Computed values

| compound | space group | case | method | remark | result | experiment |
|---|---|---|---|---|---|---|
| tetragonal CdB2O4 (cadmium metaborate) | I4/m | uniaxial strain ε = -1.2% along [001] | MACE-MPA-0 (machine-learned potential) | - | total energy per atom referenced to zero strain 1.417 meV per atom; uniaxial normal stress (compression negative) -3.452 GPa | - |
| Ti | P6/mmm | +2.4% shear strain between [11-20] and [1-100] | r²SCAN+rVV10 | - | computed energy band gap 0.00 eV | unstrained Ti (P63/mmc): band gap = 0 eV (a metal, no gap) |
| hexagonal EuCu2Al3 | P6/mmm | - | rMS-RPBEl | doubtful | D(E) averaged from about 0.2 eV below to about 0.2 eV above EF 1.066 states/eV per atom | - |
| rhombohedral Cd7Se3Te4 | R3m | - | mBEEF | - | directionally averaged hole effective mass (harmonic mean) 0.280 mₑ | - |
| cubic Li2CdIn | Fm-3m | - | LDA | - | volume 16.8 Å^3/atom | - |
| rhombohedral LaNiCu2 | R3m | - | GGA-PBEsol | - | theoretical density 7.735 g/cm3; mean nearest-neighbour (NN) spacing 2.519 Å; unit-cell parameter a 4.125 Å; lattice constant c 14.19 Å; average distance from the La site to its 2 nearest neighbors 2.816 Å | - |
| rhombohedral Sn3PtS7Te | R3m | uniaxial strain ε = +3% along [0001] | HLE17 | doubtful | effective mass of electrons 0.61 mₑ | - |
| triclinic ordered Ta0.25Nb0.75P2 | P1 | +3.6% (001) biaxial strain, out-of-plane dimension fixed | HSE | - | computed energy band gap 0.00 eV | - |
| Pd8AgAu | P2/m | - | HSE | - | computed energy band gap 0.00 eV | - |
| rhombohedral Pt2NiSi3 | R3m | (11-20) plane strained biaxially by -1% | r²SCAN | - | volume 15.3 Å^3/atom | - |
| ScNbN2 | P-3m1 | - | GGA-PBEsol | - | formation energy -1.70 eV/atom | - |
| tetragonal LaSr3Pd | I4mm | - | WC | - | formation energy -0.19 eV/atom | - |
| monoclinic Ga4Al4As6BiSb | Pm | - | HSE | - | computed energy band gap 0.27 eV | - |
| tetragonal NpBr4 (neptunium tetrabromide) | I4_1/amd | - | GGA-PBEsol | - | volume 29.8 Å^3/atom | - |
| monoclinic SrLaZn2Si2 | C2/m | - | r²SCAN | - | D(E) averaged from about 0.4 eV below to about 0.4 eV above EF 0.424 states/eV per atom; ΔE relative to the P-3m1 configuration 16.45 meV per atom | - |
| Ga2B2As3Sb | P3m1 | +2% biaxial strain in the (10-10) plane | PET-MAD-S 1.6 (machine-learned potential) | - | volume 19.8 Å^3/atom | - |
| TaPt2Se3Te3 | Cm | - | HSE06+D3(BJ) | - | computed energy band gap 0.00 eV | - |
| tetragonal FeNi6Ge | P4/mmm | - | PBEsol+DMFT | - | computed energy band gap 0.00 eV | - |
| triclinic CsGeTaS5 | P-1 | at a pressure of 2 GPa | r²SCAN | - | volume 24.7 Å^3/atom | - |
| monoclinic RhCu2Al4 | C2/m | - | PET-OMat-S (machine-learned potential) | without LO-TO splitting | ω_max(Γ) 391 cm-1 | - |
| tetragonal RaCr2Bi2 | I4/mmm | at a pressure of 1 GPa | TM | - | net magnetization 0.00 μB/atom | - |
| tetragonal SrTeSe2 | P4mm | - | BEEF-vdW | doubtful: the k-mesh, or the interpolation on it, may be too coarse | D(E) averaged from about 0.2 eV below to about 0.2 eV above EF 0.029 states/eV per atom | - |
| Sn3Ge2Si | P3m1 | -0.75% biaxial strain in the (0001) plane | r²SCAN | - | unit-cell parameter a 4.266 Å; lattice constant c 21.37 Å; theoretical density 5.221 g/cm3; mean nearest-neighbour (NN) spacing 2.588 Å; smallest first-neighbour distance of germanium 2.400 Å; longest Ge–neighbour distance in the first coordination sphere 2.666 Å | - |
| rhombohedral BaPd4O8 | R-3m | - | SevenNet-l3i5 (machine-learned potential) | - | polycrystalline shear modulus in the Voigt-Reuss-Hill approximation 31.41 GPa; VRH-averaged elastic modulus E 81.86 GPa; C11 175.2 GPa; C12 70.87 GPa; C13 29.93 GPa; C33 78.63 GPa | - |
| rhombohedral VS2H | R3m | uniaxial strain ε = +3% along [1-100] | GW (G0W0 from HSE06) | - | computed energy band gap 1.88 eV | - |
| tetragonal SrNi2Ga2 | P4/nmm | - | MACE-MPA-0 (machine-learned potential) | - | bulk modulus K 66 GPa | - |
| epsilon-dititanium nitride | - | - | LDA | - | D(E) averaged from about 0.2 eV below to about 0.2 eV above EF 0.493 states/eV per atom | - |
| Ir4As4Te3Se | R3 | - | r²SCAN | - | effective mass of electrons 0.37 mₑ | - |
| cubic Co7In | Fm-3m | - | GGA-PBEsol | - | formation energy 0.20 eV/atom | - |
| TiMoSi2C4 | P3m1 | - | mBEEF | - | volume 11.6 Å^3/atom | - |
| trigonal KGaBiH | P3m1 | - | r²SCAN50 | doubtful | computed smallest valence-to-conduction band gap at the same k-point 2.554 eV | - |
| C14H10Al2Cl4O4 | P-1 | - | r²SCAN+D4 | - | volume 13.1 Å^3/atom | volume = 13.42 Å³/atom (100 K, diffraction) |